DFT results

We ran PBE+D3 on alpha-trilithium nitride and found that its atomic volume is 10.3 A^3/atom. Measurements on Li3N (P6/mmm) find a volume of 11.36 Å³/atom (diffraction).